Computed values

When Mo2 O4 Zn1 (Fd-3m) is calculated with HSE06, the calculated E_g (direct) is 2.48 eV, the crystal density is 6.55 g/cm3 and the energy above the convex hull of competing phases is 81 meV/atom.
We ran r2SCAN+rVV10 on I7 Nb3 (Cmce) and found that its V/N is 34.9 A^3/atom.
When FeCo4Al3 (Im-3m) is calculated with r2SCAN, the formation energy is -0.43 eV atom⁻¹.
We ran r2SCAN+rVV10 on La2Se3 (I-42d) and found that its formation energy is -2.35 eV atom⁻¹. In experiments on La2Se3 (I-43d), the formation enthalpy is -933.5 kJ/mol, or -1.935 eV/atom.
When SnMo6S8 (R-3) is calculated with HSE06, the calculated E_g is 0.00 eV. When it is measured, the band gap is 0 eV (a metal, no gap).
When Gd2 O3 (R-3c) is calculated with r2SCAN, the largest site-resolved magnetic moment is 6.85 μB, the saturation magnetization is 0.00 T and the min(E_non-FM) − E_FM is -5 meV per magnetic atom.
We ran r2SCAN on Li2CoN (C2/m) and found that its formation energy is -0.34 eV atom⁻¹.
We ran r2SCAN+rVV10 on Al1 Co1 Ge2 Te6 (R3) and found that its barrier height for layer gliding is 1.62 meV/Å^2.